At the hybrid DFT (HSE06) level, TiFe2Si3 (Cmmm) shows a density of states within about 0.2 eV of the Fermi level of 0.389 states/eV per atom.

At the DFT (PBEsol) level, Al3S4 (C2/m) shows a volume of 17.3 Å³/atom.

At the r²SCAN+D3(BJ) level, rhombohedral Sb4S3 (R-3m, #166) (-1% equibiaxial strain in (0001)) shows a lattice constant a of 3.976 Å, a lattice constant c of 80.21 Å, a density of 5.293 g/cm³, a mean distance to the nearest neighbour of 2.749 Å, a shortest distance from S to its first shell of neighbours of 2.668 Å and a longest distance from S to its first shell of neighbours of 2.903 Å.

According to MACE-MPA-0 (machine-learned potential), monoclinic Ca2HfSnPN3 (Pm, #6) has a shear modulus (Hill average) of 52.00 GPa, a Young's modulus (Hill average) of 131.4 GPa, a Poisson's ratio (Hill average) of 0.263, a longitudinal speed of sound in a polycrystal of 5.194 km/s, a transverse speed of sound in a polycrystal of 2.945 km/s and an elastic Debye temperature of 390.2 K.

According to N12-SX, Sc5CuSe6S2 (R3m) (-1% biaxial strain in the (0001) plane) has a calculated band gap of 1.84 eV.

According to DFT (r2SCAN), orthorhombic MgSiB4 (Cmmm, #65) has a density of states within about 0.4 eV of the Fermi level of 0.140 states/eV per atom and an energy relative to the P6/mmm order of -11.19 meV/atom.

According to DFT (r2SCAN), Sn2ZnN (P63/mmc) has a volume of 17.9 Å³/atom.

According to DFT (r2SCAN), cubic TiTaFeCo (F-43m, #216) has an elastic constant C12 of 123.3 GPa, an elastic constant C44 of 81.89 GPa, a largest spin moment on one atom of 1.443 μB, a Poisson's ratio (Hill average) of 0.299, a longitudinal speed of sound in a polycrystal of 5.385 km/s and a transverse speed of sound in a polycrystal of 2.884 km/s.

At the PBEsol+DMFT level, LiZrCoSi (P4/nmm) shows a largest lasting moment of a d shell in the paramagnet of 0.420 μB, a largest instantaneous moment of a d shell of 1.425 μB and a mass enhancement of the quasiparticles of 1.757.

According to evGW0@PBEsol, La2TaNbO8 (P2) has a calculated smallest direct gap of 6.050 eV.

At the DFT (PBEsol) level, tetragonal Ti5ZnSi2 (I4/mmm, #139) shows an energy of formation of -0.38 eV/atom.

According to DFT (r2SCAN), hexagonal Zr6CrSb2 (P-62m, #189) has a bulk modulus of 115 GPa.

According to MACE-MPA-0 (machine-learned potential), hexagonal Mg6Se5S (P-62m, #189) has a bulk modulus of 62 GPa.

According to hybrid DFT (HSE06), Lu2SiSe (R-3m) has a bulk modulus of 70 GPa.

At the rigid-ion Morse (force field) level, tetragonal GeSiO4 (P-42_1m, #113) (+0.8% equibiaxial strain in (001)) shows an energy relative to the unstrained cell of 1.578 meV/atom and a mean in-plane stress, positive in tension of 3.495 GPa.

According to r²SCAN0, orthorhombic magnesium orthotitanate (Imma, #74) (-0.8% equibiaxial strain in (010)) has a calculated smallest direct gap of 6.227 eV.

According to hybrid DFT (HSE06), rhombohedral Hg7Se5Te2 (R3m, #160) (-0.75% equibiaxial strain in (0001)) has a calculated band gap of 0.00 eV.

According to DFT (r2SCAN), Sc4IrPt2Zn (R-3m) has a density of 9.786 g/cm³, a mean distance to the nearest neighbour of 2.806 Å, a lattice constant a of 4.624 Å, a lattice constant c of 22.75 Å and a mean distance from the Pt site to its 14 nearest neighbours of 3.024 Å.

At the PBEsol+D3(BJ) level, triclinic C10H10O4S2 (P-1, #2) shows a calculated band gap of 2.84 eV.

According to DFT (PBEsol), monoclinic Cd6SSeTe4 (Cm, #8) has a bulk modulus of 26 GPa.

According to MS0, orthorhombic Ba4GaTaO8 (Cmmm, #65) (remark: doubtful) has a hole mass (harmonic mean over directions) of 1.475 m_e.

At the HSE06+BSE level, orthorhombic Cd3PbS3Se (Amm2, #38) shows a median energy of the optical transitions of 4.709 eV.

According to r²SCAN+D3(BJ), orthorhombic GaAl3P2Sb2 (Amm2, #38) (remark: without LO-TO splitting) has a top optical phonon of 399 cm-1.

At the rev-vdW-DF2 level, NbTe2 (P63/mmc) (+1% biaxial strain in the (0001) plane) shows a volume of 26.5 Å³/atom. In experiments on unstrained NbTe2 (C2/m), the volume is 26.20 Å³/atom (diffraction).

According to DFT (r2SCAN), triclinic Sc2Al3SiGe (P1, #1) has a density of states within about 0.4 eV of the Fermi level of 0.288 states/eV per atom.

At the DFT (r2SCAN) level, orthorhombic CuAgC4N6 (Amm2, #38) shows a lattice constant a of 31.85 Å, a lattice constant b of 3.487 Å, a lattice constant c of 5.966 Å, a density of 3.042 g/cm³, a mean distance to the nearest neighbour of 1.314 Å and a shortest distance from Ag to its first shell of neighbours of 2.039 Å.

According to DFT (r2SCAN), orthorhombic MoPd4Ag (Pmmm, #47) (+1.2% equibiaxial strain in (010)) has a density of states within about 0.2 eV of the Fermi level of 0.550 states/eV per atom, an energy relative to the unstrained cell of 2.876 meV/atom and a mean in-plane stress, positive in tension of 2.432 GPa.

At the MACE-MPA-0 (machine-learned potential) level, orthorhombic BeHgCuS3 (Imm2, #44) shows a shear modulus (Hill average) of 24.33 GPa, a Young's modulus (Hill average) of 64.99 GPa, a Poisson's ratio (Hill average) of 0.336, a longitudinal speed of sound in a polycrystal of 4.304 km/s, a transverse speed of sound in a polycrystal of 2.140 km/s and an elastic Debye temperature of 266.8 K.

At the hybrid DFT (HSE06) level, cotunnite hafnia (uniaxial strain ε = +1% along [010]) shows an onset of strong absorption (10 per μm) of 6.603 eV, a reflectance at 589 nm of 14.36 %, a refractive index at 589 nm of 2.220, an extinction coefficient at 589 nm of 0.000, a refractive index at 193 nm of 2.865 and an extinction coefficient at 193 nm of 0.094. Measurements on unstrained HfO2 (phase not stated) find a refractive index of 1.95 (infrared).

According to DFT (r2SCAN), trigonal MgPbZnSe3 (P3m1, #156) has a calculated smallest direct gap of 1.443 eV.

At the DFT (r2SCAN) level, monoclinic As3Al2N3P2 (Cm, #8) shows an energy of formation of -0.12 eV/atom.

According to EAM (force field), trigonal CoNi3Cu2 (P3m1, #156) has a volume of 11.2 Å³/atom.